First-principles data

PBE run on rhombohedral Zr3Te2S (R32, #155), +1.6% (0001) biaxial strain, out-of-plane dimension fixed finished: E(ε) − E(0) = 6.508 meV per atom, mean biaxial stress (tension positive) = 3.178 GPa
PBEsol run on ZrN (P63/mmc), on the lattice of NbN finished: average DOS within approximately ±0.2 eV of the Fermi level = 0.293 states/eV per atom, mean Fermi speed = 5.371 10⁵ m/s, Hill-averaged shear modulus GH = 208.7 GPa, polycrystalline Young's modulus (Hill) = 536.8 GPa, C11 = 705.0 GPa, C12 = 260.3 GPa; vs observed: unstrained ZrN (Fm-3m): shear modulus = 160 GPa; unstrained ZrN (cubic, Fm-3m): Young's modulus = 500 GPa
HSE06@PBE run on tetragonal HfO2, under biaxial strain of -1.2% in the (001) plane finished: computed band gap = 6.4 eV; vs observed: unstrained HfO2 (phase not stated): band gap = 5.8 eV
PBE run on cubic Ni2Ru (Fm-3m, #225) finished: net spin moment = 1.1 μB per atom
PBEsol run on orthorhombic NiPt2Co (Cmmm, #65), under biaxial strain of +0.75% in the (100) plane (remark: not the ground state) finished: net spin moment = 0.0 μB per atom
PBE run on TaNb2C3 (P-6m2), -1.2% biaxial strain in the (0001) plane finished: average DOS within approximately ±0.4 eV of the Fermi level = 0.416 states/eV per atom
PET-OMat-S (machine-learned potential) run on cubic Ge5SiN8 (F-43m, #216) finished: B0 = 221 GPa
vdW-DF-C09 run on cubic InCuAuLi (F-43m, #216) finished: average DOS within approximately ±0.2 eV of the Fermi level = 0.254 states/eV per atom, mean Fermi speed = 12.53 10⁵ m/s
PET-MAD-S 1.6 (machine-learned potential) run on ScZn2Se3F (P-6m2) finished: cell volume per atom = 18 Å3/atom
PBE run on SiGe (P3m1), -1.5% uniaxial strain along [1-100], other dimensions held (remark: without LO-TO splitting) finished: ω_max(Γ) = 467 cm-1; vs observed: Si0.5Ge0.5 (diamond-type random alloy, Fd-3m): highest zone-centre phonon = 490 cm⁻¹ (film, 300 K, Raman scattering)
PBE run on NiPd (Pm-3m), at 1.5 GPa finished: cell volume per atom = 13 Å3/atom
r2SCAN run on orthorhombic Ir2MoZrSi2 (Pmc2_1, #26), 8 GPa finished: unit-cell edge length a = 3.811 Å, unit-cell parameter b = 7.215 Å, lattice parameter c = 6.373 Å, ρ = 11.90 g/cm³, mean nearest-neighbour distance = 2.461 Å, smallest first-neighbour distance of zirconium = 2.699 Å
LDA run on tetragonal SnZnAs2 (P-4m2, #115) finished: B0 = 65 GPa
PBE run on YGaO3 (R-3c), on the lattice of YAlO3 finished: effective mass of electrons = 0.59 m_0
PBEsol run on trigonal ZnCuO2 (P3m1, #156) finished: total density of states (TDOS) at EF = 0.632 states/eV per atom, mean Fermi speed = 2.280 10⁵ m/s, Hill-averaged shear modulus GH = 30.66 GPa, polycrystalline Young's modulus (Hill) = 85.99 GPa, C11 = 193.3 GPa, C12 = 132.0 GPa
PBE run on L12 Al3Sc finished: unit-cell edge length a = 4.107 Å, ρ = 3.019 g/cm³, mean nearest-neighbour distance = 2.904 Å; vs observed: a = 4.1 Å (Cu3Au type), density = 3.032 g/cm³ (X-ray density)
PBEsol run on rhombohedral AlGaScInO6 (R3, #146), +1.5% uniaxial deformation along [0001] finished: cell volume per atom = 11 Å3/atom
AM05 run on orthorhombic Pb2Cd2CuAu (F222, #22) finished: cell volume per atom = 22 Å3/atom
rigid-ion Morse (force field) run on orthorhombic SiO2 (Ima2, #46) (remark: doubtful) finished: cell volume per atom = 19 Å3/atom; vs observed: SiO2 (P3221): volume = 12.58 Å³/atom (298 K, diffraction)
LDA run on Mo3ZrN2 (Amm2), at 15 GPa finished: cell volume per atom = 12 Å3/atom
PBE run on orthorhombic ZrTiSi2 (Pmc2_1, #26) finished: E_f = -0.8 eV/atom
SevenNet-l3i5+D3(BJ) (machine-learned potential) run on chalcopyrite AlAgTe2, +2.25% (001) biaxial strain, out-of-plane dimension fixed finished: E(ε) − E(0) = 9.049 meV per atom, mean biaxial stress (tension positive) = 2.032 GPa
PBE run on tetragonal Ti2Zr3O10 (I4/mmm, #139), 3 GPa finished: cell volume per atom = 10 Å3/atom
PET-OMAD-S+D3(BJ) (machine-learned potential) run on hexagonal GaN (P6_3/mmc, #194) finished: E_f = -0.2 eV/atom; vs observed: GaN (P63mc): formation enthalpy = -37.7 kcal/mol, or -0.817 eV/atom (standard heat of formation extracted from N2 equilibrium pressure curve, equilibrium N2 pressure)
LDA run on trigonal PtTiS2Se2 (P3m1, #156), cell parameters taken from SnPtS2Se2 (remark: doubtful) finished: average DOS within approximately ±0.2 eV of the Fermi level = 0.250 states/eV per atom
AM05 run on cubic Ag3Ta (Pm-3m, #221), -1.5% uniaxial deformation along [111] (remark: doubtful) finished: E(ε) − E(0) = 1.659 meV per atom
PET-OMat-S (machine-learned potential) run on hexagonal Cu2La (P6/mmm, #191), 1 GPa (remark: without LO-TO splitting) finished: ω_max(Γ) = 181 cm-1
PBE run on TiWCP (P-6m2), +1% uniaxial strain along [0001] finished: unit-cell edge length a = 3.176 Å, lattice parameter c = 11.54 Å, ρ = 9.049 g/cm³, mean nearest-neighbour distance = 2.253 Å, smallest first-neighbour distance of carbon = 2.159 Å, largest C–ligand distance in the first coordination shell = 2.167 Å
MEAM (force field) run on L11 CuPt (R-3m, #166), -1% uniaxial deformation along [0001] finished: E(ε) − E(0) = 0.586 meV per atom, uniaxial stress (tension positive) = -1.352 GPa
LDA run on hexagonal V3Sb2Se3 (P-62m, #189) finished: average DOS within approximately ±0.2 eV of the Fermi level = 0.797 states/eV per atom, spin polarization around the Fermi energy = 52.85 %, highest spin magnetic moment among all atomic sites = 1.456 μB
PBE run on hexagonal AlWTi (P-6m2, #187) finished: cell volume per atom = 16 Å3/atom
rev-vdW-DF2 run on monoclinic NaN3 (C2/m, #12), 1.5 GPa finished: effective mass of electrons = 1.06 m_0